Simulation summary

* trigonal YbMn2Sb2 (space group P-3m1): PBEsol volume 23.7 Å³ per atom [experiment: volume = 26.35 Å³/atom (diffraction)]
* face-centered cubic Ni: r²SCAN bulk modulus 218 GPa [experiment: bulk modulus = 180 GPa (fcc, approximate value)]